Computed values

compound & space group & case & expt. & theory & remark & result \\
\hline
Cs3SbO4 & Imm2 & - & - & B1WC & - & calculated minimum direct energy gap 4.269 eV \\
C25H23NS & C2 & - & - & r²SCAN+D3(BJ) & - & calculated minimum direct energy gap 2.107 eV \\
YTaO$_4$ & #115 & 7.5 GPa & YTaO4 (C2/c) at ambient pressure: band gap 5.0 eV (transmittance) & GW (G₀W₀@LDA) & - & calculated minimum direct energy gap 4.417 eV \\
InAl$_7$As$_7$Bi & #8 & - & - & DFT (r2SCAN) & - & calculated minimum direct energy gap 1.085 eV \\
Ca$_2$GeO$_4$ & #40 & - & - & hybrid DFT (HSE06) & - & calculated minimum direct energy gap 5.231 eV \\
BiOF & #166 & cell parameters taken from HoOF & unstrained BiOF (P4/nmm): band gap 3.4 eV & DD-RSH-CAM & - & calculated minimum direct energy gap 5.248 eV \\
C10H14MgN4O8 & P-1 & +1.5% biaxial strain in the (001) plane, other dimensions held & - & r²SCAN+D3(BJ)-ATM & - & calculated minimum direct energy gap 3.582 eV \\
C$_7$H$_6$ClNO$_4$S & #2 & ε_[001] = -0.5%, uniaxial & - & HSE06+D3(BJ) & doubtful: the cell may not be fully relaxed & calculated minimum direct energy gap 3.671 eV \\
sillimanite (Al$_2$SiO$_5$) & - & - & band gap 9.1 eV (single crystal, XPS valence edge plus core-level electron energy loss onset) & DFT (PBEsol) & - & calculated minimum direct energy gap 5.163 eV \\
CdI2-type SiS$_2$ & - & 4 GPa & - & r²SCAN+D3(BJ) & - & calculated minimum direct energy gap 2.371 eV \\
Au$_3$PSe$_4$ & #31 & - & - & hybrid DFT (HSE06) & - & calculated minimum direct energy gap 1.436 eV; hole eff. mass (directional harmonic avg.) 0.671 m₀ \\
Zr2SSe3 & - & sheet & - & rSCAN & - & calculated minimum direct energy gap 0.984 eV \\